Simulation summary

At the DFT-HSE06 level, triclinic SnTiSiGeO7 (P1, no. 1) (in the SnHfSiGeO7 lattice) (remark: without LO-TO splitting) shows a highest zone-center phonon frequency of 904 cm-1.
According to PBEsol+DMFT, rhombohedral Ta2W4Mo (R-3m, no. 166) has a largest lasting moment of a d shell in the paramagnet of 0.056 μB, a largest instantaneous moment of a d shell of 1.705 μB and a mass enhancement of the quasiparticles of 1.011.
At the DFT-HSE06 level, monoclinic bismuth sulphide (C2/m, no. 12) shows a calculated band gap of 1.28 eV. In experiments on Bi2S3 (orthorhombic, Pnma), the band gap is 1.3 eV.
According to DD-RSH-CAM, anatase titanium(IV) oxide ([110] axis strained by +1.5%, remaining dimensions unchanged) has a calculated band gap of 4.42 eV. In experiments on unstrained TiO2 (anatase, I41/amd), the band gap is 3.2 eV.
According to DFT-PBEsol, tetragonal aluminum monophosphide (P4_2/mnm, no. 136) has an energy relative to the zinc blende structure of 70.68 meV/atom.
According to GFN1-xTB (tight binding), beta-trisilicon tetranitride (under biaxial strain of +1.5% in the (0001) plane) has an energy relative to the unstrained cell of 6.453 meV/atom and a mean in-plane stress, positive in tension of 5.978 GPa.
At the DFT-PBEsol level, rhombohedral CaPdO3 (R-3, no. 148) shows a static dielectric constant of 12.0.
At the rigid-ion Morse (force field) level, 2H-ScCuO2 (P63/mmc) (at 7.5 GPa) shows a volume of 12.1 Å³/atom. Experiment gives ScCuO2 (P63/mmc) at ambient pressure a volume of 12.78 Å³/atom (200 K, diffraction).